Crystal & Space group & Theory & Remark & Formation energy from the elements [eV/atom] & lab value \\
\hline
Cr$_4$Pd$_2$B & Fd$\bar{3}$m & DFT-PBE & - & 0.20 & - \\
LiMgGa$_2$Ge$_2$ & P3m1 & AM05 & - & -0.15 & - \\
LuIn$_2$Al & P4/mmm & PET-MAD-S 1.6 (machine-learned potential) & - & -0.39 & - \\
TiVMnFe & P4mm & DFT-PBEsol & - & -0.36 & - \\
HgF$_2$ & P4$_2$/mnm & PBE+D3(BJ) & - & -1.39 & HgF2 (fluorite (C1), Fm-3m): formation enthalpy -422.6 kJ/mol, or -1.46 eV/atom (298.15 K) \\
Ga3AlAs3Sb & P3m1 & PBE+D3(BJ) & doubtful: it includes the strain energy of another functional's geometry & -0.22 & - \\
ordered W$_{0.125}$Mo$_{0.875}$N & P3m1 & PET-OMat-S (machine-learned potential) & - & -0.47 & - \\
Hg4ZnTe5 & Imm2 & MACE-MPA-0+D3(BJ) (machine-learned potential) & - & -0.15 & - \\
AgCuGeSe$_3$ & Cm & revTPSS & doubtful: it includes the strain energy of another functional's geometry & -0.12 & - \\
Hf$_2$NbVSi$_4$ & Pmmm & PET-OMAD-S (machine-learned potential) & - & -0.42 & - \\
ordered TaMoSe$_{2.5}$Te$_{1.5}$ & P3m1 & PBE+D3(BJ) & - & -0.53 & - \\
Au6GaAlF12 & R-3m & DFT-PBE & doubtful: it includes the strain energy of another functional's geometry & -1.23 & - \\
TiCo$_6$Ge$_6$ & P6/mmm & DFT-PBE & - & -0.28 & - \\
Ge$_2$SnSe$_2$Te & Imm2 & DFT-PBE & doubtful: it includes the strain energy of another functional's geometry & -0.22 & - \\
Pt3NiGeSi3 & Pm & PW91 & - & -0.52 & - \\
WCr$_3$O$_{12}$ & Pm & r²SCAN+rVV10 & doubtful: it includes the strain energy of another functional's geometry & -1.74 & - \\
ordered In$_{0.25}$Ga$_{0.75}$Te & P3m1 & PBE+D3(BJ) & - & -0.29 & - \\
ordered GaTe$_{0.25}$Se$_{0.25}$S$_{0.5}$ & R3m & SevenNet-0+D3(BJ) (machine-learned potential) & - & -0.54 & - \\
AuSbAsCl & R3m & DFT-PBEsol & - & -0.05 & - \\
rutile WO$_2$ & P4$_2$/mnm & DFT (r2SCAN) & - & -2.01 & WO2 (P21/c): formation enthalpy -589.6 kJ/mol (298 K, Kubaschewski thermochemical tables) \\
SrZrPd$_4$Al$_4$ & P4mm & DFT-PBE & - & -0.70 & - \\
WReSSe3 & P3m1 & PBE+D3(BJ) & - & -0.41 & - \\
ordered Al$_2$Se$_{1.5}$Te$_{1.5}$ & P2/m & DFT (LDA) & - & -0.57 & - \\
AgCuCl2 & P3m1 & DFT (LDA) & - & -0.50 & - \\